aluminum diboride (AlB2) in P6/mmm, No. 191 by DFT-LDA → density of electronic states g(E) within roughly 0.4 eV on either side of the Fermi level 0.121 states/eV per atom
AlB2-type magnesium diboride in P6/mmm, No. 191 by DFT-LDA → density of electronic states g(E) within roughly 0.4 eV on either side of the Fermi level 0.235 states/eV per atom
W in Im-3m by DFT (PBEsol) → density of electronic states g(E) within roughly 0.4 eV on either side of the Fermi level 0.479 states/eV per atom, VRH shear modulus G 156.9 GPa, isotropic Young's modulus in the Voigt–Reuss–Hill (VRH) scheme 405.6 GPa, elastic modulus C11 547.6 GPa, elastic modulus C12 215.7 GPa, elastic modulus C44 151.1 GPa; vs experiment: shear modulus 160.2 GPa (295 K, Voigt-Reuss-Hill average of ultrasonic elastic constants), Young's modulus 415 GPa (bcc), C11 523.3 GPa (single crystal, 298 K), C12 198 GPa (bcc), C44 151.5 GPa (single crystal)
Ag in Fm-3m by DFT (PBEsol) → density of electronic states g(E) within roughly 0.4 eV on either side of the Fermi level 0.292 states/eV per atom, VRH shear modulus G 35.12 GPa, isotropic Young's modulus in the Voigt–Reuss–Hill (VRH) scheme 95.87 GPa, elastic modulus C11 143.5 GPa, elastic modulus C12 105.7 GPa, elastic modulus C44 53.11 GPa; vs experiment: shear modulus 28 GPa (fcc), Young's modulus 79 GPa (polycrystal, 291 K, worked, static or longitudinal vibrations), C11 123 GPa, C12 90.7 GPa (fcc, single crystal, 298 K, adiabatic), C44 46.1 GPa (fcc, 298 K)
VTa in Pm-3m, No. 221 by r2SCAN meta-GGA → density of electronic states g(E) within roughly 0.4 eV on either side of the Fermi level 1.515 states/eV per atom, enthalpy of mixing ΔH_mix with respect to pure Im-3m vanadium and Im-3m tantalum 22.45 meV per atom
rock-salt niobium(IV) carbide in Fm-3m, No. 225 by r2SCAN meta-GGA → density of electronic states g(E) within roughly 0.4 eV on either side of the Fermi level 0.352 states/eV per atom, direction-averaged Drude plasma frequency 7.677 eV, ρ × λ (directional average) 7.133 10⁻¹⁶ Ω m²
hexagonal hafnium diboride by DFT (PBEsol) → density of electronic states g(E) within roughly 0.4 eV on either side of the Fermi level 0.088 states/eV per atom, VRH shear modulus G 253.5 GPa, isotropic Young's modulus in the Voigt–Reuss–Hill (VRH) scheme 577.1 GPa, elastic modulus C11 622.7 GPa, elastic modulus C12 69.38 GPa, elastic modulus C13 136.2 GPa; vs experiment: shear modulus 223 GPa (ceramic), Young's modulus 480 GPa (hexagonal)
Al5Mg3 in Amm2, No. 38 by DFT (PBEsol) → density of electronic states g(E) within roughly 0.4 eV on either side of the Fermi level 0.407 states/eV per atom, highest phonon frequency at q = 0 for the cell used in the calculation 307.8 cm^-1, enthalpy of mixing ΔH_mix with respect to pure P63/mmc magnesium and P63/mmc aluminum 8.141 meV per atom